Calculated properties

When unstrained Ga0.5In0.5P (alloy, F-43m) is measured, the band gap is 1.9 eV (298 K, direct, disordered, lattice-matched to GaAs, spectroscopic ellipsometry). Calculations on InGaP2 (P3m1) (+1.6% biaxial strain in the (0001) plane, other dimensions held) with PBE+D3 yield a calculated E_gap of 0.38 eV.
With DFT (PBEsol), we obtain for wurtzite GaSb (P63mc) an average volume per atom of 28.5 Å³/atom.
With DFT (PBE), we obtain for Al2PAs (P3m1) (remark: doubtful) an effective mass of electrons of 0.33 mₑ.
Experiment gives HCl (Cmc21) a = 5.826 Å (powder, 92.4 K, X-ray diffraction, on the paper's own axes). Calculations on orthorhombic HCl with rev-vdW-DF2 (remark: doubtful) yield an a-axis lattice constant of 5.959 angstrom.
Calculations on HgZn3S4 (P-4m2) (-2.4% (001) biaxial strain) with CHGNet 0.3.0 (machine-learned potential) (remark: without LO-TO splitting) yield a highest phonon wavenumber at q = 0 (without LO–TO splitting) of 288 1/cm.
Calculations on TiGeSiO6 (P2) (ε_[010] = -2%, uniaxial) with DFT (r2SCAN) yield a distance from Si to its farthest first-shell neighbor of 1.618 angstrom and a mean ε_trans of 0.870 %.
With PBE+D3(BJ), we obtain for Ag2H2PCl (Pm) (-1% biaxial strain in the (100) plane) an a-axis lattice constant of 3.791 angstrom, a b-axis length of 4.541 angstrom, a unit-cell parameter c of 6.152 angstrom, a volumetric mass density of 4.559 g/cm³, an average distance from each atom to its closest neighbor of 1.679 angstrom and a smallest first-neighbour distance of chlorine of 1.414 angstrom.
With PET-OMAD-S (machine-learned potential), we obtain for Cd2SSe (P3m1) a lowest zone-center optical phonon frequency (negative if imaginary) of 36.25 1/cm.
With DFT (r2SCAN), we obtain for MgCoO2 (R-3m) (at 6 GPa) a net magnetic moment μ of 0.75 μB per atom.
Calculations on YGa2AlO6 (Cm) with DFT (r2SCAN) yield a calculated E_gap of 3.70 eV.
With hybrid DFT (HSE06), we obtain for K2CdHgCl6 (P4/mmm) (at 4.5 GPa) a calculated E_gap of 1.14 eV.
With SevenNet-0 (machine-learned potential), we obtain for Hf2TiSiO8 (I-4m2) an average volume per atom of 11.7 Å³/atom.